Calculations on anti-CdI2-type Ta2C (under 10 GPa) with PBE yield a calculated band gap Eg of 0.00 eV. Experimentally, Ta2C (P-3m1) at ambient pressure has a band gap of 0 eV (a metal, no gap). With LDA, we obtain for Nb2O5 (Pmmn) (remark: doubtful: it includes the strain energy of another functional's geometry) a relative energy vs. the I4/mmm polymorph of -175.8 meV/atom. With PBE, we obtain for LiAuRe2O8 (I-4) (remark: doubtful: it includes the strain energy of another functional's geometry) a formation energy from the elements of -1.41 eV/atom. With PBEsol, we obtain for baddeleyite-type HfO2 a ρ of 10.17 g/cc, an average distance from each atom to its closest neighbor of 2.080 Å, a unit-cell parameter a of 5.104 Å, a unit-cell parameter b of 5.188 Å, a c of 5.265 Å and a lattice angle β of the conventional cell of 99.62 deg. In the lab, it shows a density of 10050 kg/m³ (monoclinic) and a = 5.116, b = 5.172, c = 5.295 Å (on the paper's own axes). Calculations on Ta2NbN3 (P-62m) (-1.5% biaxial strain in the (0001) plane) with PBE yield a volume per atom of 10.6 Å^3/atom. With PBE+D3(BJ), we obtain for WMo3S7Te (P3m1) (-2% biaxial strain in the (0001) plane) an ε⊥ (normal to the (0001) plane) of 0.720 %. With vdW-DF2, we obtain for PbSnHfNbO6 (F-43m) (remark: doubtful: it includes the strain energy of another functional's geometry) a formation energy from the elements of -2.47 eV/atom. With HSEsol, we obtain for galaxite (MnAl2O4) a calculated band gap Eg of 4.51 eV. Calculations on BiNbO4 (Cmmm) with PBEsol yield a unit-cell parameter a of 7.172 Å, a unit-cell parameter b of 7.265 Å, a c of 3.215 Å, a ρ of 7.253 g/cc and an average distance from each atom to its closest neighbor of 2.032 Å. As measured, BiNbO4 (phase not stated) has a density of 7.297 g/cm³ (from XRD lattice parameters). With PBE, we obtain for NiAs (F-43m) a volume per atom of 18.6 Å^3/atom. Experiment gives NiAs (P63/mmc) a volume of 14.07 Å³/atom (diffraction). With revPBE, we obtain for AlLuO3 (P3m1) a formation energy from the elements of -2.96 eV/atom. Calculations on a 2D sheet of BiAs3Se3Te3 with rSCAN (remark: doubtful) yield an electron affinity (EA) of 4.75 eV. With PBEsol, we obtain for cubic CsPbF3 (Pm-3m) (+1% uniaxial strain along [001], other dimensions held) a lowest zone-center optical phonon frequency (negative if imaginary) of -77.26 cm-1. Calculations on β-MnO2 (P42/mnm) with PBE (remark: not the ground state) yield a volume per atom of 9.5 Å^3/atom. Experimentally, it has a volume of 9.24 Å³/atom (diffraction). Calculations on Cd3Sn2CuO6 (P4mm) with PBEsol yield a density of states N(E) averaged over approximately EF ± 0.4 eV of 0.217 states/eV per atom. With LDA, we obtain for Ag2SeBr6 (Fm-3m) a lowest zone-center optical phonon frequency (negative if imaginary) of -101.5 cm-1. Calculations on Na2MnInF7 (Ima2) with PBE+U yield a volume per atom of 15.0 Å^3/atom. With PBEsol, we obtain for PdAg3Sn4 (P2/m) a ρ of 8.683 g/cc, an average distance from each atom to its closest neighbor of 2.750 Å, a unit-cell parameter a of 5.545 Å, a unit-cell parameter b of 4.234 Å, a c of 7.371 Å and a lattice angle β of the conventional cell of 90.06 deg. Calculations on Ti3Mo3Al2C4 (P3m1) with PBE yield a unit-cell parameter a of 3.039 Å, a c of 18.69 Å, a ρ of 5.925 g/cc, an average distance from each atom to its closest neighbor of 2.224 Å, a shortest Mo–X distance (X in the first shell) of 2.104 Å and a distance from molybdenum to the furthest atom in its first coordination sphere of 2.224 Å. With LDA, we obtain for SnHgSTe (Pmn21) a volume per atom of 28.2 Å^3/atom. With WC, we obtain for Ta4VC5 (R-3m) a density of states N(E) averaged over approximately EF ± 0.2 eV of 0.382 states/eV per atom. Calculations on HfTiVN3 (P3m1) with r2SCAN yield a volume per atom of 10.0 Å^3/atom. With PW91, we obtain for IrNi7Si8 (Cm) (under 2 GPa) a volume per atom of 12.5 Å^3/atom. With PBE, we obtain for Li2CoMn3O8 (R-3m) a net magnetization of 0.57 Bohr magnetons per atom. With GW (G0W0 from PBE), we obtain for AlBN2 (P3m1) (+2% biaxial strain in the (0001) plane) a calculated band gap Eg of 5.85 eV. With PBEsol, we obtain for Ta3V7Ge6 (P-62m) a density of states N(E) averaged over approximately EF ± 0.4 eV of 0.729 states/eV per atom. With PBE, we obtain for half-Heusler DyPdBi (remark: not the ground state) a density of states N(E) averaged over approximately EF ± 0.2 eV of 2.670 states/eV per atom, a mean Fermi speed of 0.581 10⁵ m/s, a near-EF spin polarization of -91.16 % and a highest spin magnetic moment among all atomic sites of 4.636 Bohr magnetons. With PET-MAD-S 1.6 (machine-learned potential), we obtain for Ag2FI (R-3m) (remark: doubtful: it relaxed to a cell whose proportions differ from the given one's by over 8%) a lowest zone-center optical phonon frequency (negative if imaginary) of 54.94 cm-1. With r2SCAN, we obtain for RhIrO4 (Cmmm) (+2.25% shear strain between [100] and [001]) a density of states N(E) averaged over approximately EF ± 0.2 eV of 0.514 states/eV per atom, an E_strain of 2.073 meV/atom and a shearing stress (τ) of 2.781 GPa. Calculations on GaBNSb (P-6m2) with PBE+D3(BJ) yield a formation energy from the elements of 0.66 eV/atom. Calculations on 1:2 ordered perovskite Ba3MgNb2O9 (-3.6% [0001] uniaxial strain) with r²SCAN+rVV10 yield a hole conductivity effective mass (directional harmonic mean) of 1.343 m₀. With PBE, we obtain for MgZn2O3 (P-3m1) (remark: doubtful: it includes the strain energy of another functional's geometry) a total energy with respect to the C2/m configuration with 50% unlike-atom pairs of 2.425 meV/atom.